We ran DFT (r2SCAN) on Pd8Ag [I4/mmm, #139] (+2.4% (001) biaxial strain) and found that its unit-cell parameter a is 8.537 Å, its c-axis length is 3.795 Å, its density is 11.52 g/cm³, its avg. NN distance rNN is 2.757 Å, its minimum first-shell distance around Pd is 2.748 Å and its maximum first-shell Pd–neighbour separation r_max is 2.863 Å. We ran DFT (r2SCAN) on Zr2ScFe2Cu [I4mm, #107] (+3.6% (110) biaxial strain) and found that its unit-cell parameter a is 4.471 Å, its c-axis length is 20.29 Å, its density is 6.604 g/cm³, its avg. NN distance rNN is 2.746 Å, its minimum first-shell distance around Sc is 2.755 Å and its maximum first-shell Sc–neighbour separation r_max is 3.683 Å. We ran DFT (PBEsol) on EuNiSn3 [I4mm] (+0.8% biaxial strain in the (001) plane) and found that its unit-cell parameter a is 4.707 Å, its c-axis length is 10.54 Å, its density is 8.057 g/cm³, its avg. NN distance rNN is 2.659 Å, its minimum first-shell distance around Sn is 2.435 Å and its maximum first-shell Sn–neighbour separation r_max is 2.517 Å. We ran DFT (r2SCAN) on Hf4Co2NiPt [Pm, #6] (pressurized to 5 GPa) and found that its unit-cell parameter a is 5.149 Å, its b lattice parameter is 4.090 Å, its c-axis length is 6.396 Å, its density is 14.12 g/cm³, its avg. NN distance rNN is 2.613 Å and its minimum first-shell distance around Ni is 2.635 Å. When OsS2Br12 [C2/m, #12] is calculated with rVV10, the unit-cell parameter a is 14.08 Å, the b lattice parameter is 11.32 Å, the c-axis length is 6.254 Å, the density is 4.272 g/cm³, the avg. NN distance rNN is 2.397 Å and the β (conventional cell) is 108.9 degrees. We ran DFT (r2SCAN) on Mo3B2 [P4/mbm, #127] and found that its unit-cell parameter a is 6.018 Å, its c-axis length is 3.148 Å, its density is 9.015 g/cm³ and its avg. NN distance rNN is 2.194 Å. Measurements on it find a = 6.002, c = 3.146 Å (D5a, tetragonal) and a density of 9.07 g/cm³ (tetragonal, theoretical density). We ran rVV10 on ZrVS2Se2 [P-6m2] and found that its unit-cell parameter a is 3.501 Å, its c-axis length is 12.41 Å, its density is 4.591 g/cm³ and its avg. NN distance rNN is 2.580 Å. We ran DFT (r2SCAN) on In12C2P3N [P1, #1] (-1.2% (001) biaxial strain) and found that its unit-cell parameter a is 6.276 Å, its b lattice parameter is 7.352 Å, its c-axis length is 8.357 Å, its density is 6.838 g/cm³, its avg. NN distance rNN is 2.452 Å and its minimum first-shell distance around N is 2.348 Å. We ran DFT (r2SCAN) on Sc3IrZn2 [I4/mmm, #139] (+1% (001) biaxial strain) and found that its unit-cell parameter a is 4.694 Å, its c-axis length is 19.53 Å, its density is 7.067 g/cm³, its avg. NN distance rNN is 2.828 Å, its minimum first-shell distance around Ir is 2.808 Å and its maximum first-shell Ir–neighbour separation r_max is 2.865 Å. When xenon [P63/mmc, #194] (pressurized to 3 GPa) is calculated with HSE06+D3, the unit-cell parameter a is 4.006 Å, the c-axis length is 6.542 Å, the density is 4.796 g/cm³, the avg. NN distance rNN is 4.006 Å, the minimum first-shell distance around Xe is 4.006 Å and the maximum first-shell Xe–neighbour separation r_max is 4.006 Å. Measurements on Xe (P63/mmc) find a = 4.34 Å (film, 26 K). Measurements on Xe (fcc, Fm-3m) at ambient pressure find a density of 3560 kg/m³. We ran HSE06+D3 on tungsten(IV) selenide [P-6m2, #187] (-1.5% (0001) biaxial strain) and found that its unit-cell parameter a is 3.217 Å, its c-axis length is 20.39 Å, its density is 9.315 g/cm³, its avg. NN distance rNN is 2.506 Å, its minimum first-shell distance around W is 2.505 Å and its maximum first-shell W–neighbour separation r_max is 2.506 Å. Experiment gives unstrained WSe2 (P63/mmc) a density of 9.32 g/cm³. When InGa4NAs4 [R3m, #160] is calculated with DFT (r2SCAN), the unit-cell parameter a is 3.918 Å, the c-axis length is 47.85 Å, the density is 5.541 g/cm³ and the avg. NN distance rNN is 2.316 Å. We ran rev-vdW-DF2 on Bi2Te3 [C2/m] (at 2 GPa) and found that its unit-cell parameter a is 15.49 Å, its b lattice parameter is 4.296 Å, its c-axis length is 9.632 Å, its density is 8.315 g/cm³, its avg. NN distance rNN is 2.992 Å and its minimum first-shell distance around Bi is 2.975 Å. As measured, Bi2Te3 (R-3m) at ambient pressure has a density of 7.7 g/cm³ (300 K). When CrCo2PdN [P4/mmm, #123] is calculated with DFT (r2SCAN), the unit-cell parameter a is 3.795 Å, the density is 8.506 g/cm³ and the avg. NN distance rNN is 2.069 Å. We ran hybrid DFT (HSE06) on Na2AgTlF6 [R3, #146] (pressurized to 2.5 GPa) and found that its unit-cell parameter a is 5.806 Å, its c-axis length is 15.05 Å, its density is 5.356 g/cm³, its avg. NN distance rNN is 2.195 Å, its minimum first-shell distance around Tl is 2.140 Å and its maximum first-shell Tl–neighbour separation r_max is 2.191 Å. When carbon dioxide phase III (+2.25% (010) biaxial strain) is calculated with HSE06+D3, the unit-cell parameter a is 5.706 Å, the b lattice parameter is 4.892 Å, the c-axis length is 6.711 Å, the density is 1.561 g/cm³, the avg. NN distance rNN is 1.162 Å and the minimum first-shell distance around C is 1.162 Å. As measured, unstrained CO2 (cubic, Pa-3) has a density of 1.56 g/cm³ (194 K). We ran DFT (r2SCAN) on Ag4TeO4S [P213, #198] (pressurized to 5 GPa) and found that its unit-cell parameter a is 8.499 Å, its density is 7.089 g/cm³, its avg. NN distance rNN is 1.980 Å, its minimum first-shell distance around O is 1.460 Å, its maximum first-shell O–neighbour separation r_max is 1.485 Å and its volumetric strain is -7.810 %. Measurements on Ag4TeO4S (P213) at ambient pressure find a = 8.626 Å (powder X-ray diffraction). We ran DFT (PBEsol) on AlB2-type chromium diboride (+0.5% strain applied along the [0001] axis) and found that its unit-cell parameter a is 2.985 Å, its c-axis length is 2.899 Å, its density is 5.465 g/cm³, its avg. NN distance rNN is 1.899 Å, its minimum first-shell distance around B is 1.723 Å and its maximum first-shell B–neighbour separation r_max is 1.723 Å. Experiment gives unstrained CrB2 (P6/mmm) a density of 5.2 g/cm³ (ceramic, bulk density). Experiment gives unstrained CrB2 (hexagonal, P6/mmm) a = 2.973 Å. When BaMoSe3 [P63/mmc, #194] (pressurized to 1 GPa) is calculated with DFT (r2SCAN), the unit-cell parameter a is 7.034 Å, the c-axis length is 6.010 Å, the density is 6.064 g/cm³, the avg. NN distance rNN is 2.757 Å, the minimum first-shell distance around Se is 2.567 Å and the maximum first-shell Se–neighbour separation r_max is 2.567 Å. When FeCo4Ni4 [I4/mmm, #139] is calculated with DFT (PBEsol), the unit-cell parameter a is 7.366 Å, the c-axis length is 3.471 Å, the density is 9.281 g/cm³ and the avg. NN distance rNN is 2.442 Å. When SiC2N4 [Pn-3m] is calculated with hybrid DFT (HSE06), the unit-cell parameter a is 6.636 Å, the density is 1.229 g/cm³, the avg. NN distance rNN is 1.267 Å, the minimum first-shell distance around C is 1.199 Å and the maximum first-shell C–neighbour separation r_max is 1.199 Å. We ran DFT (r2SCAN) on BaAu [Pnma, #62] (-0.75% strain applied along the [010] axis) and found that its unit-cell parameter a is 8.386 Å, its b lattice parameter is 4.957 Å, its c-axis length is 6.430 Å, its density is 8.307 g/cm³, its avg. NN distance rNN is 3.253 Å and its minimum first-shell distance around Ba is 3.394 Å. Measurements on BaAu (Pnma) find a = 8.331, b = 4.931, c = 6.393 Å (diffraction, on the paper's own axes). When C28H16S2 [P21/c, #14] (pressurized to 4.5 GPa) is calculated with r²SCAN+D3(BJ), the unit-cell parameter a is 11.81 Å, the b lattice parameter is 4.397 Å, the c-axis length is 15.45 Å, the density is 1.813 g/cm³, the avg. NN distance rNN is 1.188 Å and the minimum first-shell distance around S is 1.732 Å. When C28H16S2 (P21/c) is measured, a = 12.339, b = 4.748, c = 16.949 Å (single crystal, 113 K, single-crystal X-ray diffraction, on the paper's own axes). When SrFeBi2O6 [R3, #146] is calculated with DFT (r2SCAN), the unit-cell parameter a is 5.776 Å, the c-axis length is 15.21 Å, the density is 7.450 g/cm³, the avg. NN distance rNN is 2.140 Å, the minimum first-shell distance around Bi is 2.219 Å and the maximum first-shell Bi–neighbour separation r_max is 2.421 Å. When LuBiO4 [P21/c, #14] (-1% strain applied along the [001] axis) is calculated with hybrid DFT (HSE06), the unit-cell parameter a is 7.708 Å, the b lattice parameter is 5.383 Å, the c-axis length is 7.587 Å, the density is 9.520 g/cm³, the avg. NN distance rNN is 2.086 Å and the minimum first-shell distance around Bi is 2.037 Å. When MnP-type tungsten monophosphide is calculated with DFT (r2SCAN), the unit-cell parameter a is 5.738 Å, the b lattice parameter is 3.267 Å, the c-axis length is 6.206 Å, the density is 12.26 g/cm³ and the avg. NN distance rNN is 2.461 Å. In the lab, it shows a = 5.722, b = 3.243, c = 6.211 Å (MnP-type orthorhombic, 300 K, Pnma setting, powder X-ray diffraction, on the paper's own axes) and a density of 12.4 g/cm³. We ran r²SCAN+D3(BJ) on C6H4ClNO2 [P1] (at 6 GPa) and found that its unit-cell parameter a is 3.309 Å, its b lattice parameter is 6.384 Å, its c-axis length is 6.619 Å, its density is 2.152 g/cm³, its avg. NN distance rNN is 1.206 Å and its minimum first-shell distance around H is 1.075 Å. Experimentally, C6H4ClNO2 (P1) has a = 3.678, b = 6.937, c = 7.037 Å (single crystal, 90 K, single-crystal X-ray diffraction, on the paper's own axes). When triclinic CaGe2O5 is calculated with hybrid DFT (HSE06), the unit-cell parameter a is 5.457 Å, the b lattice parameter is 5.521 Å, the c-axis length is 6.902 Å, the density is 4.817 g/cm³, the avg. NN distance rNN is 1.834 Å and the maximum first-shell Ge–neighbour separation r_max is 1.952 Å. Experimentally, CaGe2O5 (P-1) has c = 6.862 Å (powder X-ray diffraction, on the paper's own axes). Experimentally, CaGe2O5 (phase not stated) has a density of 4.86 g/cm³. We ran DFT (PBEsol) on CoAg6Al [P4/mmm] (+2.25% biaxial strain in the (001) plane) and found that its unit-cell parameter a is 4.074 Å, its c-axis length is 7.630 Å, its density is 9.612 g/cm³, its avg. NN distance rNN is 2.779 Å, its minimum first-shell distance around Al is 2.815 Å and its maximum first-shell Al–neighbour separation r_max is 2.881 Å. We ran r²SCAN+D3(BJ) on 1T'-tantalum(IV) telluride (-1.5% (100) biaxial strain) and found that its unit-cell parameter a is 14.95 Å, its b lattice parameter is 3.607 Å, its c-axis length is 9.301 Å, its density is 9.246 g/cm³, its avg. NN distance rNN is 2.733 Å and its minimum first-shell distance around Ta is 2.662 Å. In the lab, TaTe2 (C2/m) shows a = 14.76, b = 3.63, c = 9.32 Å (X-ray diffraction at room temperature, on the paper's own axes). In the lab, unstrained TaTe2 (C2/m) shows a density of 9.4 g/cm³. When Ru2AgCu5 [P3m1, #156] (-1.5% strain applied along the [0001] axis) is calculated with DFT (r2SCAN), the unit-cell parameter a is 2.641 Å, the c-axis length is 17.03 Å, the density is 10.13 g/cm³, the avg. NN distance rNN is 2.550 Å, the minimum first-shell distance around Ru is 2.605 Å and the maximum first-shell Ru–neighbour separation r_max is 2.886 Å. When ScTiSnN [P-6m2, #187] is calculated with DFT (r2SCAN), the unit-cell parameter a is 3.209 Å, the c-axis length is 13.99 Å, the density is 6.002 g/cm³ and the avg. NN distance rNN is 2.375 Å.